PBEsol predicts that hexagonal Ni2In (P63/mmc) (at 3 GPa) has a cell volume per atom of 13.2 A^3/atom. Experiment gives Ni2In (P63/mmc) at ambient pressure a volume of 13.56 Å³/atom (diffraction).
PBE+D3(BJ) predicts that trigonal Ga₃InSe₃Te (P3m1, trigonal) has a cell parameter a of 3.900 Å, a lattice parameter c of 16.39 Å, a ρ of 5.293 g/cm³, an average nearest-neighbour interatomic distance of 2.545 Å, a minimum first-shell coordination distance d_min of In of 2.613 Å and a longest In–X distance (X = first-shell neighbor) of 2.781 Å.
HSE06 predicts that orthorhombic HfO₈TiV₂ (Imm2, orthorhombic) ((001) in-plane biaxial strain of +0.8%) has a largest local spin magnetic moment μ_spin of 0.789 Bohr magnetons.
PBE predicts that trigonal ordered Ga₀.₅In₀.₅Sb (P3m1, trigonal) ((0001) in-plane biaxial strain of -1%) has a density of states N(E) averaged over approximately EF ± 0.2 eV of 0.018 states/eV per atom.